Calculated properties

compound  space group  case  lab value  method  remark  result
Mg4LaAl3  P4/mmm  -  -  DFT-r2SCAN  -  atomic volume 24 A^3/atom
W2S3Se  R3m  -3.6% biaxial strain in the (0001) plane, other dimensions held  -  HSE06+D3(BJ)  -  calculated smallest direct gap 2.614 eV
alpha-tetrafluoromethane  C2/c  -  volume 13.32 Å³/atom (diffraction)  rVV10  doubtful: two programs disagree under rVV10  atomic volume 13 A^3/atom
Y2CoPdC  P4/mmm  -  -  DFT-r2SCAN  -  atomic volume 18 A^3/atom